{"compound": "monoclinic Y5SiSe5", "space_group": "C2/m, #12", "method": "PBEsol", "volume per atom [Å3/atom]": 25.2}
{"compound": "AlInGa4Te3S3", "space_group": "Cm", "method": "HSE06+D3", "volume per atom [Å3/atom]": 26.7}
{"compound": "monoclinic Ta2TiNb3Pt2", "space_group": "C2, #5", "method": "PBEsol", "volume per atom [Å3/atom]": 16.6}
{"compound": "orthorhombic V3Rh5", "space_group": "Amm2, #38", "method": "MACE-MPA-0 (machine-learned potential)", "volume per atom [Å3/atom]": 13.8}
{"compound": "orthorhombic Sr2Ir2Si5Ge", "space_group": "Amm2, #38", "method": "PBEsol", "volume per atom [Å3/atom]": 18.3}
{"compound": "tetragonal NaBaAgSnSe4", "space_group": "I-4, #82", "method": "r2SCAN+SOC", "volume per atom [Å3/atom]": 29.2}
{"compound": "orthorhombic U3O8", "space_group": "Cmmm, #65", "method": "r²SCAN", "volume per atom [Å3/atom]": 15.3, "expt.": "U3O8 (C222): volume 15.08 Å³/atom (diffraction)"}
{"compound": "Li2TlAsS4", "space_group": "I-42m", "method": "r²SCAN", "volume per atom [Å3/atom]": 22.7}
{"compound": "GaSi3C3N", "space_group": "Pm", "method": "HSE06", "volume per atom [Å3/atom]": 10.5}
{"compound": "monoclinic Ga2AsSb", "space_group": "P21, #4", "method": "r²SCAN", "volume per atom [Å3/atom]": 21.0}
{"compound": "Zr4Ag3Pd5Sn4", "space_group": "P-43m", "method": "r²SCAN", "volume per atom [Å3/atom]": 18.5}
{"compound": "tetragonal ZrO2", "space_group": "P42/nmc, #137", "method": "M06-SX", "volume per atom [Å3/atom]": 11.3, "expt.": "volume 11.16 Å³/atom (diffraction)"}
{"compound": "monoclinic SrCuInSe3", "space_group": "P21/m, #11", "method": "r²SCAN", "volume per atom [Å3/atom]": 24.7}
{"compound": "monoclinic CaRhFeAsP", "space_group": "C2, #5", "method": "PBEsol", "volume per atom [Å3/atom]": 15.8}
{"compound": "hexagonal LaTaSi3", "space_group": "P63/mmc, #194", "method": "PBEsol", "volume per atom [Å3/atom]": 18.9}
{"compound": "heazlewoodite-type Ni3Se2", "method": "MACE-MPA-0 (machine-learned potential)", "volume per atom [Å3/atom]": 15.2, "expt.": "volume 15.22 Å³/atom (diffraction)"}
{"compound": "rhombohedral Sc2AsPO6", "space_group": "R3m, #160", "method": "SevenNet-0 (machine-learned potential)", "volume per atom [Å3/atom]": 14.8}
{"compound": "LaBiO2Te", "space_group": "I4mm", "method": "r2SCAN+D4", "volume per atom [Å3/atom]": 21.1}
{"compound": "CsKSe", "space_group": "P4/nmm", "method": "PET-OMat-S (machine-learned potential)", "volume per atom [Å3/atom]": 41.4}
{"compound": "TiIrAu", "space_group": "C2/m", "method": "PBEsol", "volume per atom [Å3/atom]": 15.5}
{"compound": "Ta2NiS4", "space_group": "P-3m1", "method": "r2SCAN+rVV10", "remark": "doubtful", "volume per atom [Å3/atom]": 16.5}
{"compound": "ScHfAs", "space_group": "P4/nmm", "method": "r²SCAN", "volume per atom [Å3/atom]": 19.9}
{"compound": "monoclinic HfTa2Nb2C5", "space_group": "C2/m, #12", "method": "PBEsol", "volume per atom [Å3/atom]": 11.2}
{"compound": "rhombohedral CaIn2PbBr6", "space_group": "R3, #146", "method": "r²SCAN", "volume per atom [Å3/atom]": 36.9}
{"compound": "orthorhombic ScMn2C2", "space_group": "Fddd, #70", "method": "HSE12s", "volume per atom [Å3/atom]": 10.3}
{"compound": "hexagonal ZrAu2Al", "space_group": "P63/mmc, #194", "method": "PET-OMat-S (machine-learned potential)", "volume per atom [Å3/atom]": 18.8}
{"compound": "cubic PtCu3", "space_group": "Pm-3m, #221", "method": "PET-OMat-S (machine-learned potential)", "volume per atom [Å3/atom]": 12.8}
{"compound": "tetragonal Co3Ga2Al", "space_group": "P4/mmm, #123", "method": "r²SCAN", "volume per atom [Å3/atom]": 11.4}
{"compound": "monoclinic BaAu4As2", "space_group": "C2/m, #12", "method": "MACE-MPA-0 (machine-learned potential)", "volume per atom [Å3/atom]": 25.6}
{"compound": "orthorhombic VCoSi", "space_group": "Pnma, #62", "method": "r²SCAN", "volume per atom [Å3/atom]": 11.8, "expt.": "volume 12.23 Å³/atom (293 K, diffraction)"}
{"compound": "monoclinic CoAgAl5", "space_group": "Cm, #8", "method": "PBEsol", "volume per atom [Å3/atom]": 15.0}
{"compound": "monoclinic Ti2Ta2C3", "space_group": "C2/m, #12", "method": "r²SCAN", "volume per atom [Å3/atom]": 12.0}